DFT results

| compound | symmetry | system | theory | remark | result | experiment |
|---|---|---|---|---|---|---|
| diindium pentatelluride | I4/m | - | DFT-PBE | - | calculated energy gap 1.05 eV | - |
| AlB₅N₆ | R3 | - | HSEsol | - | calculated minimum direct energy gap 6.909 eV | - |
| AsSbSe₂Te | P2/m | - | r2SCAN+D3(BJ) | - | min. optical phonon freq. at Γ (imag. as negative) -89.13 cm^-1 | - |
| ReRuTa₂ | Fm-3m | - | DFT-PBE | - | DOS within ~0.2 eV of EF 0.678 states/eV per atom; Fermi velocity averaged over the Fermi surface 4.426 10⁵ m/s | - |
| Li2AgAl | Fm-3m | - | DFT-PBEsol | - | ΔHf -0.14 eV atom⁻¹ | - |
| Li2LaBiS4 | C2/m | - | DFT-PBEsol | - | ΔHf -1.32 eV atom⁻¹ | - |
| Co₃GeNa₃O₈ | P2/m | - | DFT-PBEsol | - | electron band mass 1.05 m_e | - |
| O₉Pb₃SnTi₂ | P4mm | - | SevenNet-l3i5 (machine-learned potential) | - | C44 4.34 GPa; polycrystalline Poisson's ratio ν (Hill average) 0.363; polycrystalline P-wave velocity 3.507 km/s; transverse acoustic velocity vT in polycrystalline form 1.627 km/s; elastic-constant Debye temperature TD 223.6 K | - |
| h-BN | P63/mmc | -2% uniaxial strain along [1-100] | DFT (LDA) | - | calculated minimum direct energy gap 3.458 eV | BN (hexagonal (layered), P63/mmc): smallest direct gap 6.42 eV (film, 300 K, photocurrent excitation spectroscopy) |
| Co₆TaW | P-6m2 | uniaxial [11-20] strain of +2.4% | optB88-vdW | - | atomic volume 11.8 Å3/atom | - |
| Al₅GaP₆ | P31m | - | DFT-PBE | - | a-axis length 6.732 angstrom; lattice parameter c 6.386 angstrom; theoretical density 2.587 g/cc; avg. NN distance rNN 2.382 angstrom; minimum first-shell coordination distance d_min of P 2.380 angstrom; longest center-to-vertex distance in the P coordination polyhedron 2.395 angstrom | - |
| CdHgSe₂ | R3m | - | DFT-PBEsol | - | theoretical density 6.840 g/cc; avg. NN distance rNN 2.644 angstrom; a-axis length 4.329 angstrom; lattice parameter c 21.14 angstrom; minimum pair distance r_min around Hg sites 2.654 angstrom | - |
| Fe₂KSb₂ | I4/mmm | cell parameters taken from KFe₂As₂ | SCAN | - | calculated energy gap 0.00 eV | - |
| CMnNb | Pnc2 | uniaxial [001] strain of +2.4% | DFT-PBEsol | - | longest center-to-vertex distance in the C coordination polyhedron 2.135 angstrom; average transverse strain -0.553 % | - |
| GaInSb₂ | Cm | Cm atomic arrangement with 54% mixed pairs | DFT-PBEsol | - | atomic volume 31.6 Å3/atom | - |
| Au₈K₃Na | P3m1 | - | DFT-PBE | - | ΔHf -0.32 eV atom⁻¹ | - |
| GeSiTi₂ | Pmmm | under biaxial strain of -0.5% in the (001) plane | DFT-PBE | - | atomic volume 15.4 Å3/atom | - |
| wurtzite copper monochloride | - | +3% biaxial strain in (0001), no Poisson relaxation | DFT-PBEsol | - | min. optical phonon freq. at Γ (imag. as negative) 34.22 cm^-1 | - |
| rubidium hydroxide | Cmcm | under biaxial strain of +2% in the (001) plane | revPBE | doubtful: it relaxed to a cell whose proportions differ from the given one's by over 8% | min. optical phonon freq. at Γ (imag. as negative) 48.55 cm^-1 | - |
| O₆Pb₂SnZr | Amm2 | under biaxial strain of -3% in the (100) plane | DFT-PBEsol | - | calculated energy gap 2.67 eV | - |
| zincblende zinc monosulfide | F-43m | under biaxial strain of +1.5% in the (001) plane | Stillinger-Weber (force field) | without LO-TO splitting | ω_max(Γ) 470 cm^-1 | unstrained ZnS (F-43m): highest zone-centre phonon 278 cm⁻¹ (at 16 K, by Raman scattering) |
| Ni3Ag3Sn2 | Amm2 | - | MACE-MPA-0 (machine-learned potential) | - | bulk modulus 99 GPa | - |
| BiSbTe₃ | Cc | - | PET-MAD-S 1.6 (machine-learned potential) | without LO-TO splitting | ω_max(Γ) 164 cm^-1 | BiSbTe3 (alloy, R-3m): highest zone-centre phonon 155.5 cm⁻¹ (Raman) |
| bcc Sn | Im-3m | - | SevenNet-l3i5 (machine-learned potential) | - | C11 41.36 GPa; C12 48.53 GPa; C44 6.39 GPa | - |
| Ti4PdNi3Si4 | Pm | - | r2SCAN+rVV10 | - | DOS within ~0.4 eV of EF 0.460 states/eV per atom | - |
| Sb₂Se₂Te | R3m | - | PBE+D3(BJ) | - | ΔHf -0.23 eV atom⁻¹ | - |
| CaAl2CGe | P3m1 | - | TPSS | - | DOS within ~0.2 eV of EF 0.200 states/eV per atom | - |
| BInN₂ | P3m1 | - | DFT-PBE | - | ΔHf 0.24 eV atom⁻¹ | - |
| Ag₂NbO₆Ta | R3 | - | MACE-MPA-0 (machine-learned potential) | - | Hill shear modulus 39.15 GPa; Young's modulus (Voigt–Reuss–Hill average) 106.2 GPa; C11 201.9 GPa; C12 103.2 GPa; C13 82.68 GPa; C33 176.9 GPa | - |
| CNTaW | P3m1 | - | DFT-PBE | - | ΔHf -0.39 eV atom⁻¹ | - |
| SnSi11 | P-4m2 | - | PET-OMat-S (machine-learned potential) | - | bulk modulus 80 GPa | - |
| ZnSnO2 | P4mm | at 2 GPa | r2SCAN+rVV10 | - | atomic volume 15.5 Å3/atom | - |